1. chalcopyrite MgSnP2: DD-RSH-CAM with spin-orbit coupling theoretical electronic band gap 2.29 eV
2. InSnBr3 (space group R3c, no. 161): DD-r²SCANH with spin-orbit coupling theoretical electronic band gap 3.73 eV
3. 2H-tungsten diselenide: DD-RSH-CAM with spin-orbit coupling theoretical electronic band gap 1.41 eV; vs measured: band gap 1.2 eV (indirect)
4. LaIrIn2 (space group Pbcm, no. 57), non-spin-polarized: r2SCAN meta-GGA theoretical electronic band gap 0.00 eV
5. PbSc2Te4 (space group C2/m): r2SCAN meta-GGA theoretical electronic band gap 1.17 eV
6. AgCdInSe3 (space group I-42d, no. 122): r²SCAN+rVV10 theoretical electronic band gap 0.49 eV
7. MgCd2Te3 (space group Cc, no. 9), start: r²SCAN: GW (G0W0 from r²SCAN) theoretical electronic band gap 2.53 eV
8. orthorhombic dicalcium germanide, start: r²SCAN: GW (G0W0 from r²SCAN) theoretical electronic band gap 0.92 eV
9. Mg3SbN (space group Pm-3m): HSE06 hybrid DFT theoretical electronic band gap 1.42 eV; vs measured: Mg3SbN (Pm-3m): smallest direct gap 1.3 eV (film, 295 K, optical absorption onset)
10. ScAsS (space group Pnma, no. 62): r2SCAN meta-GGA theoretical electronic band gap 0.00 eV
11. AgIn2AsTe2 (space group I-4m2, no. 119): PBE0 theoretical electronic band gap 1.08 eV
12. rubidium ditungstate (space group P2_1/c, no. 14): r²SCANh theoretical electronic band gap 3.81 eV
13. BiTa3O9 (space group P2_1/m, no. 11): HSE06 hybrid DFT theoretical electronic band gap 4.28 eV
14. SrYCuTe3 (space group Cmcm, no. 63): r²SCAN+rVV10 theoretical electronic band gap 0.85 eV
15. RaSi6N8 (space group Imm2, no. 44): an optimally tuned hybrid with spin-orbit coupling theoretical electronic band gap 5.25 eV
16. Tb7RhBr12 (space group R-3): HSE06 hybrid DFT (remark: 4f levels left out) theoretical electronic band gap 0.80 eV
17. Fe6IrSi (space group P4/mmm, no. 123): r2SCAN meta-GGA theoretical electronic band gap 0.00 eV
18. Hf5Sn3 (space group P63/mcm): r2SCAN meta-GGA theoretical electronic band gap 0.00 eV
19. CsHg2Br4 (space group P1, no. 1): r²SCAN+rVV10 theoretical electronic band gap 2.35 eV
20. TaGa (space group Cmmm, no. 65): r2SCAN meta-GGA theoretical electronic band gap 0.00 eV
21. betaII-lithium orthovanadate: HSE06 hybrid DFT theoretical electronic band gap 5.74 eV; vs measured: optical gap 3.87 eV (single crystal, UV-visible transmission edge)
22. Sr7HfN6 (space group Pbcn, no. 60): HSE06 hybrid DFT theoretical electronic band gap 2.04 eV
23. double perovskite Sr2InTaO6: HSE06 hybrid DFT theoretical electronic band gap 5.87 eV; vs measured: band gap 3.84 eV (powder, diffuse reflectance)
24. NdZrH4 (space group P4/mmm): r2SCAN meta-GGA (remark: 4f levels left out) theoretical electronic band gap 0.00 eV
25. MnNi5As (space group P4/mmm): r2SCAN meta-GGA theoretical electronic band gap 0.00 eV
26. pyroxene-type BiGaO3: HSE06 with spin-orbit coupling theoretical electronic band gap 2.90 eV
27. MgAg5Al2 (space group Immm, no. 71): r2SCAN meta-GGA theoretical electronic band gap 0.00 eV
28. MgCdSeS (space group P3m1): HSE06 hybrid DFT theoretical electronic band gap 2.39 eV
29. CuGeAsTe (space group R3m, no. 160): r2SCAN meta-GGA theoretical electronic band gap 0.00 eV
30. HgCd2Te2Se (space group Cmc21): HSE06 hybrid DFT theoretical electronic band gap 1.01 eV
31. Cd2O(OH)2 (space group P-3m1, no. 164): DD-r²SCANH with spin-orbit coupling theoretical electronic band gap 3.28 eV
32. Hg2ZnS3 (space group Cmc2_1, no. 36): HSE06 hybrid DFT theoretical electronic band gap 1.26 eV